Simulation summary

compound	symmetry	functional	average volume per atom [Å³/atom]	lab value
Ag₂GePbTe₄	Ama2, orthorhombic	DFT-r2SCAN	32	-
B20 CrSi	-	DFT-PBEsol	12	volume 12.33 Å³/atom (diffraction)